tetragonal TiCoCuAl (space group #99); DFT (PBEsol); lattice constant a 2.809 Å; lattice constant c 6.434 Å; density 6.452 g/cm³; mean distance to the nearest neighbour 2.498 Å; shortest distance from Co to its first shell of neighbours 2.475 Å; longest distance from Co to its first shell of neighbours 2.512 Å
trigonal ScLuO₃ (space group #156), (0001) plane strained biaxially by +3.6%; GW (G₀W₀@PBE) (remark: doubtful: the result may have an error that comes from the set-up or the analysis); calculated smallest direct gap 4.805 eV
GeSi5C6 (space group P3m1), -3% biaxial strain in the (0001) plane; GFN1-xTB (tight binding); volume 10.9 Å³/atom
2H-silicon carbide (space group #186); HSE06@PBE; calculated band gap 3.20 eV [observed: band gap 3.3 eV (2H)]
orthorhombic Ag₃TaSe₂Te₂ (space group #35); PET-OMat-S (machine-learned potential); lowest optical phonon at the zone centre (negative if imaginary) 36.39 cm⁻¹
orthorhombic HfSnO₄ (space group #65), uniaxial strain ε = +2% along [010]; DFT (PBEsol); volume 12.5 Å³/atom
monoclinic Ga₃AlO₆ (space group #8), (001) plane strained biaxially by -0.8%; GLLB-SC; calculated band gap 5.32 eV [observed: Al0.5Ga1.5O3 (alloy, monoclinic beta, C2/m): band gap 5.15 eV (film, XPS energy loss onset)]
orthorhombic ZrSi₂O₆ (space group #21); DFT (PBEsol); volume 17.1 Å³/atom
Mo₂S₃Se, two-dimensional crystal, under an in-plane biaxial strain of -1.2%; BLYP (remark: doubtful); ionization potential 5.73 eV
monoclinic Ge₃Si₃N₈ (space group #6), uniaxial strain ε = +2% along [001]; MACE-MPA-0 (machine-learned potential); energy relative to the unstrained cell 3.565 meV/atom; uniaxial stress, positive in tension 4.944 GPa
monoclinic PtNiGeSi (space group #6); SevenNet-0 (machine-learned potential); shear modulus (Hill average) 29.28 GPa; Young's modulus (Hill average) 82.08 GPa
orthorhombic InB₂N₃ (space group #36); DFT (PBE) (remark: doubtful); electron effective mass 1.10 m_e
monoclinic WMoO₆ (space group #11), P21/m ordering, 33% unlike pairs; PET-OMAD-S (machine-learned potential) (remark: doubtful: it includes the strain energy of another functional's geometry); energy relative to the P21/m order with 0% unlike pairs -0.568 meV/atom
InGaS2, sheet, on the lattice of InGaSe2; DFT (PBEsol) (remark: doubtful); ionization potential 6.20 eV
orthorhombic In₃Ga₂AlAs₆ (space group #21); HSE06+D3(BJ)-ATM; calculated band gap 0.96 eV
BaSb2O6 (space group P-31m), +1.6% biaxial strain in the (0001) plane; DFT (PBEsol); calculated smallest direct gap 2.822 eV
monoclinic Hg₄SnGeSe₈ (space group #5), uniaxial strain ε = +1.2% along [010]; DFT (PBE); lattice constant a 8.275 Å; lattice constant b 11.99 Å; lattice constant c 8.278 Å; density 6.573 g/cm³; mean distance to the nearest neighbour 2.563 Å; shortest distance from Sn to its first shell of neighbours 2.583 Å
tetragonal CdZn₂S₂Se (space group #119), uniaxial strain ε = -1% along [100]; optB88-vdW; calculated band gap 1.07 eV
monoclinic MoReC₂Te₂ (space group #10); SevenNet-l3i5 (machine-learned potential) (remark: doubtful: it relaxed to a cell whose proportions differ from the given one's by over 8%); volume 18.3 Å³/atom
trigonal AlCoTeSe (space group #156); DFT (PBEsol); volume 18.8 Å³/atom
trigonal GeSi₃O₈ (space group #143), (0001) plane strained biaxially by -0.5%; DFT (PBEsol); calculated smallest direct gap 5.102 eV
tetragonal KGdIr₂Se₆ (space group #123), fixed KGdIr₂S₆ cell; r2SCAN meta-GGA; density of states within about 0.2 eV of the Fermi level 0.548 states/eV per atom; spin polarisation near the Fermi level -3.46 %
trigonal SnGeO₄ (space group #164), (0001) plane strained biaxially by -1%; DFT-LDA; calculated band gap 2.36 eV
EuCu4Ga2 (space group I4/mcm); PBE+U; formation energy -0.23 eV/atom